| Compound | Space group | Case | measured | Theory | Remark | Magnetic moment [Bohr magnetons per atom] |
|---|---|---|---|---|---|---|
| iron cobalt germanide (FeCo4Ge3) | P4/mmm, #123 | - | - | r2SCAN meta-GGA | - | 0.99 |
| Fe-Co-Pb compound Fe2CoPb | F-43m, #216 | - | - | BEEF-vdW | - | 1.51 |
| nickel zirconium fluoride (NiZrF6) | Fm-3m, #225 | -0.75% biaxial strain in the (001) plane | - | r2SCAN meta-GGA | - | 0.25 |
| Zr-Ti-Cu-In compound Zr2TiCu2In3 | Amm2, #38 | - | - | optB86b-vdW | - | 0.05 |
| magnesium nickel oxide (MgNiO2) | I4_1/amd, #141 | +2% biaxial strain in the (001) plane | - | DFT-LDA | not the ground state | 0.23 |
| tantalum titanium nitride (Ta2Ti3N5) | P-6m2, #187 | - | - | DFT (PBEsol) | - | 0.10 |
| lithium nickel bromide (LiNiBr4) | I-4, #82 | - | - | r2SCAN0 | not the ground state | 0.50 |
| Ti-Au-Zn compound TiAu2Zn | P4/mmm, #123 | on the lattice of ScAu2Zn | - | DFT (PBEsol) | - | 0.22 |
| W-Cr-Fe compound W2Cr3Fe | Amm2, #38 | - | - | MS1 | - | 0.36 |
| lithium rhodium oxide (Li3RhO4) | Cmmm, #65 | -2% biaxial strain in the (010) plane | - | r2SCAN+D3(BJ) | - | 0.00 |
| D019 Fe3Sn | P63/mmc | +0.5% uniaxial strain along [1-100] | unstrained Fe3Sn (P63/mmc): saturation moment per atom = 1.7 μB (single crystal, 2 K, SQUID magnetometry) | HSE12 | - | 2.24 |
| Ag-Ni compound Ag4Ni | C2/m, #12 | - | - | DFT (PBEsol) | doubtful | 0.01 |